With r²SCAN, we obtain for trigonal NiAgAl$_{4}$ (P3m1) a volume of 15 Å³/atom.

With r2SCAN+rVV10, we obtain for ilmenite-type calcium stannate a volume of 13 Å³/atom. In the lab, it shows a volume of 13.29 Å³/atom (diffraction).

Calculations on Cu2In2SSe3 (P1) with GGA-PBEsol yield a volume of 23 Å³/atom.

Calculations on monoclinic VTi$_{5}$C$_{6}$ (C2/m) (+1.5% biaxial strain in the (100) plane) with MACE-MPA-0 (machine-learned potential) yield a volume of 10 Å³/atom.

With r²SCAN, we obtain for Co3PtCu (R3m) a volume of 12 Å³/atom.

Calculations on Au2InGaTe4 (I-42m) with PET-OMAD-S (machine-learned potential) yield a volume of 31 Å³/atom.

With r²SCAN, we obtain for tetragonal Ba$_{4}$Hf$_{3}$RuO$_{12}$ (P4/mmm) a volume of 14 Å³/atom.

Calculations on orthorhombic Ti$_{3}$Pd$_{4}$Si$_{4}$ (Immm) with r2SCAN+rVV10 yield a volume of 15 Å³/atom.

With optPBE-vdW, we obtain for trigonal InSb$_{4}$Se$_{7}$ (P-3m1) a volume of 28 Å³/atom.

With SevenNet-l3i5 (machine-learned potential), we obtain for orthorhombic ordered Zr$_{0.5}$Ti$_{0.5}$O$_{2}$ (Pmmm) (+1.2% uniaxial strain along [010]) a volume of 12 Å³/atom.

With PET-MAD-S 1.6 (machine-learned potential), we obtain for orthorhombic yttrium orthoaluminate (YAlO$_{3}$) (Pnma) a volume of 10 Å³/atom. Experimentally, YAlO3 (P63/mmc) has a volume of 12.34 Å³/atom (diffraction).

Calculations on orthorhombic Mg$_{2}$PN$_{3}$ (Cmce) with r²SCAN yield a volume of 10 Å³/atom. In experiments on Mg2PN3 (Cmc21), the volume is 10.87 Å³/atom (diffraction).

Calculations on tetragonal MnPtNi$_{2}$ (P4/mmm) with GGA-PBEsol yield a volume of 12 Å³/atom.

Calculations on tetragonal Y$_{2}$Ni$_{3}$MnGe$_{4}$ (P-4m2) (-1.6% biaxial strain in the (001) plane) with r²SCAN yield a volume of 16 Å³/atom.

With PBEsol+D3(BJ)-ATM+SOC, we obtain for Sb2InSn (P4/mmm) (-2% biaxial strain in the (001) plane) a volume of 26 Å³/atom.

Calculations on hexagonal Zr$_{6}$CoSe$_{2}$ (P-62m) with r²SCAN yield a volume of 19 Å³/atom.

Calculations on rhombohedral ordered SnS$_{0.2}$Te$_{0.8}$ (R-3m) (at 4 GPa) with N12 yield a volume of 28 Å³/atom.

With BLYP+D3, we obtain for orthorhombic Cd$_{3}$MgS$_{2}$Te$_{2}$ (Pmm2) (-0.8% biaxial strain in the (100) plane) a volume of 29 Å³/atom.

Calculations on triclinic C$_{4}$H$_{6}$O$_{2}$S$_{2}$ (P-1) with r2SCAN+D3(BJ) yield a volume of 10 Å³/atom. Experimentally, it has a volume of 10.92 Å³/atom (153 K, diffraction).

Calculations on trigonal MoTiSnS$_{6}$ (P3m1) with rev-vdW-DF2 yield a volume of 20 Å³/atom.

With GFN1-xTB (tight binding), we obtain for orthorhombic ordered Hf$_{0.25}$Ti$_{0.75}$O$_{2}$ (Immm) (+0.8% uniaxial strain along [100]) a volume of 10 Å³/atom.

With r²SCAN, we obtain for orthorhombic Ca$_{8}$Mg$_{6}$AlCd (Cmmm) a volume of 30 Å³/atom.

With HSE, we obtain for Ti5Mo3 (P4/mmm) (-2.25% uniaxial strain along [001]) a volume of 16 Å³/atom.

With r²SCAN, we obtain for tetragonal WPt$_{6}$Sn (P4/mmm) a volume of 16 Å³/atom.

With r²SCAN, we obtain for L12 NbRu$_{3}$ (Pm-3m) (+1.2% uniaxial strain along [110]) a volume of 15 Å³/atom.

Calculations on Nb2MoSi2 (P4/mbm) with PET-OMat-S (machine-learned potential) yield a volume of 16 Å³/atom.

With TM, we obtain for tetragonal AuZn$_{2}$Ag (P4/mmm) a volume of 15 Å³/atom. When AuZn2Ag (Fm-3m) is measured, the volume is 15.60 Å³/atom (diffraction).

With PET-MAD-S 1.6 (machine-learned potential), we obtain for orthorhombic sodium thioarsenate (Na$_{3}$AsS$_{4}$) (Pmn2$_{1}$) a volume of 27 Å³/atom.

Calculations on monoclinic In$_{2}$Cu$_{3}$SnSb$_{3}$ (Cm) (+3% uniaxial strain along [010]) with PET-MAD-S 1.6 (machine-learned potential) yield a volume of 22 Å³/atom.

With PET-MAD-S 1.6 (machine-learned potential), we obtain for orthorhombic Nb$_{11}$W (Immm) (at 5 GPa) a volume of 17 Å³/atom.

Calculations on PbHg3Te4 (Cm) with r²SCAN yield a volume of 39 Å³/atom.

Calculations on rhombohedral ordered In$_{0.4}$Al$_{0.6}$P (R3m) with GFN1-xTB (tight binding) yield a volume of 23 Å³/atom.